Computed values

We ran revTPSS on SeCl4 (C2/c) (remark: it relaxed far from the starting structure) and found that its energy of formation is -0.36 eV/atom. Experimentally, SeCl4 (C2/c) has a formation enthalpy of -188.3 kJ/mol (298 K).
We ran BEEF-vdW on orthorhombic CdSb (No. 61) and found that its elastic constant C33 is 58.1 GPa, its elastic constant C44 is 12.4 GPa and its elastic constant C66 is 17.4 GPa.
When orthorhombic CsVO$_3$ (No. 57) is calculated with BEEF-vdW, the volume is 21.5 Å³/atom. In experiments on CsVO3 (Pbcm), the volume is 19.11 Å³/atom (diffraction).
We ran optB86b-vdW on tetragonal NdAlGe (No. 109) and found that its volume is 22.0 Å³/atom.
When cubic BaTiO$_3$ (No. 221) is calculated with HSE06+D3, the isotropic shear modulus is 131 GPa, the isotropic Young's modulus is 323 GPa, the isotropic Poisson's ratio is 0.228, the elastic constant C11 is 350 GPa, the elastic constant C12 is 122 GPa and the elastic constant C13 is 122 GPa. Experiment gives BaTiO3 (Pm-3m) a Young's modulus of 120 GPa (cubic, ceramic, above Tc), a C11 of 214 GPa (cubic) and a C12 of 140 GPa (cubic). Experiment gives BaTiO3 (P4mm) a shear modulus of 38 GPa (ceramic, 298 K, about 99% dense, ultrasonic). Experiment gives BaTiO3 (tetragonal, P4mm) a Poisson's ratio of 0.332 (293 K, polycrystal average from single-crystal data).
We ran r2SCANh on Ru2TiSi (Fm-3m) and found that its theoretical least direct gap is 1.21 eV.
We ran optB88-vdW on C11b WSi$_2$ and found that its isotropic shear modulus is 181 GPa, its isotropic Young's modulus is 420 GPa, its isotropic Poisson's ratio is 0.163, its elastic constant C11 is 406 GPa, its elastic constant C12 is 107 GPa and its elastic constant C13 is 87.4 GPa. When it is measured, the shear modulus is 204 GPa, the Young's modulus is 438 GPa (tetragonal), the Poisson's ratio is 0.15 (single crystal, ultrasonic pulse echo at room temperature), the C11 is 442.8 GPa, the C12 is 121.7 GPa and the C13 is 81 GPa.
We ran r2SCAN+D3 on antifluorite Mg$_2$Ge and found that its lattice constant a is 6.326 Å. Measurements on Mg2Ge (Fm-3m) find a = 6.39 Å.
We ran rVV10 on chalcopyrite CuGaTe2 (I-42d) and found that its elastic constant C33 is 65.6 GPa, its elastic constant C44 is 30.9 GPa and its elastic constant C66 is 31.5 GPa.
We ran DFT (r2SCAN) on NaB3O5 (P21/c) and found that its energy of formation is -2.55 eV/atom. As measured, it has a formation enthalpy of -2299.1 kJ/mol (monoclinic, 298 K).
We ran DD-r2SCANH with spin-orbit coupling on KZn4B3O9 (P2/c) (on the r2SCAN structure) and found that its theoretical band gap is 6.87 eV.
We ran PBE0 on AlB2-type ZrB$_2$ and found that its elastic constant C33 is 475 GPa, its elastic constant C44 is 277 GPa and its elastic constant C66 is 282 GPa. In experiments on it, the C33 is 436.1 GPa (single crystal, 300 K), the C44 is 247.5 GPa (single crystal, 300 K) and the C66 is 255.4 GPa (single crystal, 300 K, rectangular parallelepiped resonance).
We ran r2SCANh on cubic perovskite KCoF$_3$ (remark: without LO-TO splitting) and found that its top optical phonon is 445 cm-1. Measurements on it find a highest zone-centre phonon of 422.9 cm⁻¹ (infrared reflectivity fit).
We ran HSEsol on orthorhombic BaLa$_2$In$_2$S$_7$ (No. 55) and found that its theoretical least direct gap is 2.08 eV.
We ran DFT (PBE) on scheelite-type BaMoO$_4$ (No. 88) and found that its lattice constant a is 5.660 Å and its lattice constant c is 12.930 Å. When it is measured, a = 5.57, c = 12.79 Å (H0_4 type).
When chalcopyrite-type ZnSiP$_2$ is calculated with hybrid DFT (HSE06) (remark: of the electrons alone, at long wavelengths), the refractive index is 2.98 and the birefringence is 0.00664. When it is measured, the refractive index is 3.06 (at 900 nm, in the basal plane, 300 K) and the size of the birefringence is 0.0065 (at 2066 nm, 77 K).
We ran hybrid DFT (HSE06) on chalcopyrite CuFeS$_2$ and found that its theoretical least direct gap is 1.73 eV. Measurements on CuFeS2 (I-42d) find a smallest direct gap of 0.76 eV (film, spectroscopic ellipsometry).
We ran rev-vdW-DF2 on delta-TiH$_2$ (No. 225) and found that its lattice constant a is 4.404 Å. Experiment gives it a = 4.424 Å (δ (fcc), hydrogen-saturated, H/M = 2.0, XRD).
When hexagonal LaCu$_2$ (No. 191) is calculated with SCAN, the volume is 20.4 Å³/atom. Experimentally, it has a volume of 20.81 Å³/atom (diffraction).
We ran BLYP on B2 ScCu (Pm-3m) and found that its volume is 17.9 Å³/atom. Measurements on ScCu (Pm-3m) find a volume of 17.26 Å³/atom (diffraction).
We ran evGW0 on γ-WO$_3$ (on the r2SCAN structure) and found that its theoretical least direct gap is 3.31 eV. Experimentally, WO3 (P21/c) has a smallest direct gap of 3.5 eV (direct optical gap, photoelectrochemical).
When marcasite-type OsP$_2$ (on the r2SCAN structure) is calculated with QSGW, the theoretical band gap is 1.39 eV. In the lab, OsP2 (Pnnm) shows a band gap of 1.2 eV (powder, 300 K, optical reflectance).
We ran HSEsol on SnNb2O6 (C2/c) and found that its lattice constant a is 16.996 Å, its lattice constant b is 4.840 Å, its lattice constant c is 5.523 Å and its cell angle β is 91.30 degrees. As measured, SnNb2O6 (C2/c) has a = 17.12 Å (film, 20 nm, X-ray diffraction, on the paper's own axes).
We ran HSEsol on MnP-type PdGe (Pnma) and found that its lattice constant a is 5.713 Å, its lattice constant b is 3.534 Å and its lattice constant c is 6.161 Å. Measurements on PdGe (Pnma) find a = 5.782, b = 3.481, c = 6.259 Å (on the paper's own axes).
When hexagonal NbCo$_3$ (No. 186) is calculated with MACE-MPA-0 (a learned potential that was trained on PBE), at its own relaxed structure and not DFT's, the volume is 12.5 Å³/atom.
When cubic Co$_3$O$_4$ (No. 227) is calculated with revTPSS (remark: in its own antiferromagnetic order), the net moment is 0.00 μB/atom.
We ran OFR2 on B2 TmAu and found that its energy of formation is -0.92 eV/atom.
We ran DFT-LDA on AlB2-type CrB$_2$ (No. 191) and found that its volume is 7.2 Å³/atom. Experiment gives it a volume of 7.82 Å³/atom (diffraction).
We ran rev-vdW-DF2 on zinc-blende BeS (F-43m) and found that its volume is 14.4 Å³/atom.
We ran PBE+D3 on chalcopyrite-type ZnSnP$_2$ and found that its static permittivity is 14.3. Experimentally, ZnSnP2 (I-42d) has a static permittivity of 10 (chalcopyrite, 300 K).
When alpha-BeH$_2$ (No. 72) is calculated with revPBE, the energy of formation is -0.01 eV/atom. Experiment gives BeH2 (phase not stated) a formation enthalpy of -4.6 kcal/mol (298.15 K).
When Heusler Mn$_2$VGa is calculated with DFT (r2SCAN), the spin moment of Mn is 3.38 μB and the spin moment of V is 2.01 μB. Experiment gives it an ordered moment of 1.28 μB (for Mn, with roughly 8% anti-site disorder, at 6 K, by neutron diffraction) and an ordered moment of 0.7 μB (for V, with roughly 8% anti-site disorder, at 6 K, by neutron diffraction).